Computed values

ReSr3H7 (P63/mmc) / PET-OMat-S (machine-learned potential) (remark: without LO-TO splitting) / top zone-centre optical mode: 1656 cm^-1
LuCrO3 (lutetium chromite) (Pnma), at a pressure of 6 GPa / PET-OMat-S+D3(BJ) (machine-learned potential) (remark: not the ground state; without LO-TO splitting) / top zone-centre optical mode: 701 cm^-1
TiPbBr6 (R3) / PET-OMat-S+D3(BJ) (machine-learned potential) (remark: without LO-TO splitting) / top zone-centre optical mode: 232 cm^-1
NaCl-type scandium arsenide / GGA-PBEsol (remark: without LO-TO splitting) / top zone-centre optical mode: 247 cm^-1
CdI2-type hafnium diselenide, -0.5% uniaxial deformation along [11-20] / PET-OMat-S+D3(BJ) (machine-learned potential) (remark: without LO-TO splitting) / top zone-centre optical mode: 222 cm^-1
TaW3Si8 (P2/m) / PET-OMAD-S (machine-learned potential) (remark: without LO-TO splitting) / top zone-centre optical mode: 405 cm^-1
NbLu2LaO7 (Cmcm) / MACE-MPA-0 (machine-learned potential) (remark: without LO-TO splitting) / top zone-centre optical mode: 857 cm^-1
2H-tungsten diselenide, -3.6% strain along [0001], no Poisson relaxation / GFN1-xTB (tight binding) (remark: without LO-TO splitting) / top zone-centre optical mode: 315 cm^-1 [experimental value: unstrained WSe2 (P63/mmc): highest zone-centre phonon = 310 cm⁻¹ (resonant Raman scattering)]
Zr2SrBaO6 (Pmm2) / rigid-ion Morse (force field) (remark: doubtful; without LO-TO splitting) / top zone-centre optical mode: 872 cm^-1
HfSiTe, sheet, +2% biaxial strain in its plane / GGA-PBEsol (remark: without LO-TO splitting) / top zone-centre optical mode: 321 cm^-1
ZnHgSe2 (R-3m) / GGA-PBEsol (remark: without LO-TO splitting) / top zone-centre optical mode: 152 cm^-1
GaLu5Y2N8 (P4/mmm) / GGA-PBEsol (remark: without LO-TO splitting) / top zone-centre optical mode: 565 cm^-1
ZnMgO2 (P4/mmm), +2% uniaxial deformation along [100] / rigid-ion Morse (force field) (remark: without LO-TO splitting) / top zone-centre optical mode: 662 cm^-1
LiO3Cl (Pnma) / GGA-PBEsol (remark: without LO-TO splitting) / top zone-centre optical mode: 965 cm^-1
AlB7N4P4 (Pmm2) / GFN1-xTB (tight binding) (remark: without LO-TO splitting) / top zone-centre optical mode: 1215 cm^-1
PtCoSi (P63/mmc) / SevenNet-l3i5 (machine-learned potential) (remark: without LO-TO splitting) / top zone-centre optical mode: 369 cm^-1
Al2Sc3InN6 (P3m1) / PET-MAD-S 1.6 (machine-learned potential) (remark: without LO-TO splitting) / top zone-centre optical mode: 780 cm^-1
Zn2PbSSe2 (P-3m1) / GGA-PBE (remark: without LO-TO splitting) / top zone-centre optical mode: 212 cm^-1
antifluorite Rb2S (Fm-3m) / r²SCAN (remark: without LO-TO splitting) / top zone-centre optical mode: 148 cm^-1
CdCl2 (R-3m) / DFT-LDA (remark: without LO-TO splitting) / top zone-centre optical mode: 234 cm^-1
tetragonal barium titanate, +2.4% strain along [110], no Poisson relaxation / GGA-PBEsol (remark: without LO-TO splitting) / top zone-centre optical mode: 522 cm^-1 [experimental value: unstrained BaTiO3 (P4mm): highest zone-centre phonon = 515 cm⁻¹ (single crystal, Raman)]
Co2GaAl (P4/mmm) / GGA-PBE (remark: without LO-TO splitting) / top zone-centre optical mode: 355 cm^-1
V3NbO8 (Cmmm) / SevenNet-l3i5 (machine-learned potential) (remark: without LO-TO splitting) / top zone-centre optical mode: 768 cm^-1
InPb (Pm-3m) / GGA-PBEsol (remark: without LO-TO splitting) / top zone-centre optical mode: 79 cm^-1